With r2SCAN-L, we obtain for IrAl<sub>3</sub> (No. 194) a DOS near E<sub>F</sub> (about ±0.2 eV) of 0.223 states/eV per atom. Calculations on the La<sub>3</sub>Ni<sub>7</sub>Cu<sub>2</sub> (100) surface (No. 12) (film 12.3 angstroms in thickness) with r²SCAN yield a work function Φ of 3.36 eV. With r²SCAN, we obtain for Mn3V2PtC2 (Cm) (remark: doubtful) a calculated bandgap energy of 0.00 eV. Calculations on the PdNiSn<sub>4</sub> (101) surface (No. 123) (film 14.6 angstroms in thickness) with HSE yield a calculated bandgap energy of 0.00 eV. With GGA-PBEsol, we obtain for a F atom occupying an O lattice site in La<sub>3</sub>BiO (No. 166) (substituted fraction x = 1/7) a substitution energy of 1.04 eV. Calculations on a Bi atom occupying a Ta lattice site in trirutile Ta<sub>2</sub>VO<sub>6</sub> (substituted fraction x = 1/8) with r²SCAN (remark: not the ground state) yield a lattice parameter a of 4.772 angstrom, a lattice parameter c of 9.292 angstrom, a ⟨d⟩ from the doped site to its 6 NNs of 2.272 angstrom and a relative change in mean atomic volume of 1.980 %. Calculations on Hf<sub>2</sub>ZrTiSe<sub>8</sub> (No. 10) with HSE06+D3 yield a lattice parameter a of 8.951 angstrom, a b-axis length of 3.700 angstrom, a lattice parameter c of 8.989 angstrom, a mass density of 6.291 g/cm3, an average nearest-neighbour interatomic distance of 2.616 angstrom and a conventional unit cell angle β of 91.02 deg. Calculations on a Pb atom occupying a P lattice site (site 2 of 2) in Nb<sub>2</sub>AsP (No. 5) (substituted fraction x = 1/9) with r²SCAN yield a lattice parameter a of 4.855 angstrom, a b-axis length of 11.64 angstrom, a lattice parameter c of 7.690 angstrom, a ⟨d⟩ from the doped site to its 6 NNs of 2.744 angstrom and a relative change in mean atomic volume of 2.062 %. Calculations on P substituting for O in zircon-type LuVO4 (I41/amd) (1 in 24) with HSE yield a calculated width of the largest electronic gap close to E<sub>F</sub> of 1.474 eV, a calculated energy separation between the highest filled and lowest empty states of 1.474 eV, a total spin magnetic moment of the cell of 1 μ_B and a largest local spin magnetic moment μ<sub>spin</sub> of 0.369 μ_B. Experimentally, undoped LuVO4 (I41/amd) has a band gap of 3.79 eV (normal-incidence reflectance maximum). With r²SCAN, we obtain for a Si atom occupying a Ge lattice site in Mg<sub>2</sub>AgGeTe<sub>4</sub> (No. 121) (substituted fraction x = 1/5) a substitution energy of -0.03 eV. Calculations on a neutral S-site vacancy (site 1 of 4) in SnPtS<sub>4</sub> (No. 164) (36-atom cell, chemical potentials of the pure elements) with PET-OMat-S+D3(BJ) (machine-learned potential) yield a defect formation enthalpy ΔH<sub>f</sub> of 1.82 eV. With r²SCAN, we obtain for the (010) surface of InTaO3 (C2/m) (8.3 Å film) an electron affinity χ of 2.76 eV.